{"compound": "ZrSi2N4", "space_group": "Pm", "system": "-1% uniaxial deformation along [100]", "method": "PBE0", "calculated bandgap [eV]": 4.00}
{"compound": "BaTe3", "space_group": "P-421m", "method": "GGA-PBEsol", "elastic stiffness constant C33 [GPa]": 46.06, "elastic stiffness constant C44 [GPa]": 29.98, "Poisson's ratio (Voigt–Reuss–Hill average)": 0.248, "v_L (polycrystal) [km s⁻¹]": 3.040, "v_t (polycrystal) [km s⁻¹]": 1.760, "Debye temperature Θ_D from the average sound velocity [K]": 180.7}
{"compound": "ordered LiCa2Zn0.5Cd0.5", "space_group": "R-3m", "method": "GGA-PBEsol", "atomic volume [Å³/atom]": 26.8}
{"compound": "LaAu3SiAl", "space_group": "P2/m", "method": "r²SCAN", "DOS within ~0.2 eV of E_F [states/eV per atom]": 0.345}
{"compound": "HfW3Mo2N6", "space_group": "C2/m", "system": "ε_biax = -3.6% in the (001) plane", "method": "SevenNet-0 (machine-learned potential)", "energy difference ΔE with respect to the unstrained lattice [meV per atom]": 76.11, "mean in-plane normal stress in the tension-positive convention [GPa]": -35.17}
{"compound": "TaW2MoS8", "space_group": "Pmm2", "system": "[100], [001] shear strain component = +4.5%", "method": "GFN1-xTB (tight binding)", "DOS within ~0.4 eV of E_F [states/eV per atom]": 0.280, "energy difference ΔE with respect to the unstrained lattice [meV per atom]": 7.211, "shear stress component [GPa]": 3.043}
{"compound": "VFe2Al", "space_group": "Fm-3m", "method": "GGA-PBEsol", "atomic volume [Å³/atom]": 11.2}
{"compound": "CaCdBr4", "space_group": "C2/m", "method": "PET-OMat-S+D3(BJ) (machine-learned potential)", "bulk modulus K [GPa]": 17}
{"compound": "Pt3In5Al", "space_group": "P3m1", "method": "PW91", "remark": "doubtful: it includes the strain energy of another functional's geometry", "ΔH_f [eV/atom]": -0.50}
{"compound": "CaCl2", "space_group": "Fm-3m", "system": "[110], [001] shear strain component = +2.25%", "method": "SevenNet-0 (machine-learned potential)", "energy difference ΔE with respect to the unstrained lattice [meV per atom]": 0.108, "shear stress component [GPa]": 0.061}
{"compound": "VWS3Se", "space_group": "P3m1", "method": "DFT-LDA", "net magnetic moment μ [μ_B/atom]": 0.00}
{"compound": "KSrFe4As4", "space_group": "C2/m", "system": "+1% uniaxial deformation along [001]", "method": "GGA-PBEsol", "remark": "doubtful", "cell parameter a [Å]": 12.76}
{"compound": "Ti4AlN3", "space_group": "P63/mmc", "system": "-1.2% uniaxial deformation along [11-20]", "experimental value": "unstrained Ti4AlN3 (P63/mmc): volume = 11.33 Å³/atom (diffraction)", "method": "GGA-PBE", "atomic volume [Å³/atom]": 11.3}
{"compound": "YbNbO4", "space_group": "Cmmm", "method": "GGA-PBE", "atomic volume [Å³/atom]": 13.0}
{"compound": "ordered Mg0.5Zn0.5O", "space_group": "Pm", "system": "[001], [010] shear strain component = +1.5%", "method": "GGA-PBEsol", "remark": "without LO-TO splitting", "maximum zone-center phonon frequency (no LO-TO splitting) [cm⁻¹]": 595}
{"compound": "Sn3N4", "space_group": "I-43d", "method": "RPBE", "remark": "doubtful", "direction-averaged hole mass m_h (harmonic mean) [m_e]": 2.563}